First-principles data

Within GW (G0W0@PBEsol), In2GaP3 (space group Imm2, no. 44) ([100] axis strained uniaxially by +0.75%) is found to have a computed smallest direct gap of 1.666 eV.

Pb4Sn2S4TeSe (space group Amm2, no. 38) ((001) biaxial strain, ε = +1%) was studied in LAK, where its computed smallest direct gap equals 1.237 eV.

Within GFN1-xTB (tight binding), B5NP4 (space group Cm, no. 8) is found to have a computed smallest direct gap of 2.092 eV.

ordered Ga0.5Al0.5N (space group R3m, no. 160) was studied in GW (G0W0@PBEsol), where its computed smallest direct gap equals 4.103 eV.

Within r2SCAN meta-GGA, Na2RbBiI6 (space group Fm-3m) is found to have a computed smallest direct gap of 3.124 eV.

Within HSE06@PBE, Cd3HgTe4 (space group Cm) (+1% biaxial strain in the (100) plane) is found to have a computed smallest direct gap of 0.894 eV. As measured, Cd0.75Hg0.25Te (alloy, F-43m) has an optical gap of 1.03 eV (film, electrodeposited, annealed at 300 C, optical absorption).

ZnSn5O6 (space group Cm, no. 8) was studied in HSE06@PBE, where its computed smallest direct gap equals 2.393 eV.

scandium orthotantalate (ScTaO4) (space group P-4m2, no. 115) was studied in HSEsol, where its computed smallest direct gap equals 4.214 eV.

Within HSE06 hybrid DFT, ordered W0.25Mo0.75S2 (space group Pmm2, no. 25) (+5.4% [100]/[010] shear strain) is found to have a computed smallest direct gap of 2.056 eV.

Within LAK, lanthanum yttriate (LaYO3) (space group P3m1, no. 156) (+2.4% strain along [1-100], no Poisson relaxation) is found to have a computed smallest direct gap of 4.843 eV.

Lu2Ge2O5 (space group P-3m1, no. 164) (at 8 GPa) was studied in DFT (PBEsol), where its computed smallest direct gap equals 0.650 eV.

Within HSE06 hybrid DFT, beta-cuprous mercuric iodide (space group I-42m, no. 121) is found to have a computed smallest direct gap of 1.696 eV. Experimentally, Cu2HgI4 (I-42m) has a band gap of 1.96 eV (film, optical measurement).

AlB3N4 (space group Imm2) was studied in revPBE+D3, where its computed smallest direct gap equals 2.782 eV.

magnesium germanium nitride (MgGeN2) (space group R-3m, no. 166) was studied in PBE0@PBE, where its computed smallest direct gap equals 4.581 eV. In experiments on MgGeN2 (Pna21), the band gap is 4.28 eV (film, optical transmittance).

disilicon dinitride oxide (Si2N2O) (space group Cmc21, no. 36) was studied in B3LYP, where its computed smallest direct gap equals 6.922 eV.

Within HSE06@PBE, W2MoTe6 (space group P3m1, no. 156) is found to have a computed smallest direct gap of 1.358 eV.

Within PBE0@PBE, a freestanding sheet of gallium monosulfide (GaS) (+3% equibiaxial in-plane strain) is found to have a computed smallest direct gap of 3.377 eV.

BaMgS2 (space group R-3m, no. 166) was studied in HSE06@PBE, where its computed smallest direct gap equals 3.664 eV.

w-BN (space group P63mc) was studied in PBEsol0, where its computed smallest direct gap equals 10.57 eV. Experimentally, BN (hexagonal (layered), P63/mmc) has a smallest direct gap of 6.42 eV (film, 300 K, photocurrent excitation spectroscopy).

Within HSE03, Lu4AlNbO10 (space group Cc, no. 9) ((001) biaxial strain, ε = +1.5%) is found to have a computed smallest direct gap of 4.899 eV.

Within WC, Ge3Si (space group R3m) (-2.25% biaxial strain in the (0001) plane) (remark: doubtful: the gap is so narrow that the bands may be crossed or inverted) is found to have a computed smallest direct gap of 0.543 eV.

Within PBE0@PBE, Ge2N2O (space group Cmc21) (-0.5% biaxial strain in the (001) plane) is found to have a computed smallest direct gap of 5.220 eV.

Within HSE06@PBE, ordered Sn0.0625Si0.4375Ge0.5 (space group Cm, no. 8) ((100) biaxial strain, ε = -2.4%) is found to have a computed smallest direct gap of 0.903 eV.

Within r2SCAN meta-GGA, Cd4HfSnO8 (space group P2/m, no. 10) (at 7.5 GPa) is found to have a computed smallest direct gap of 1.713 eV.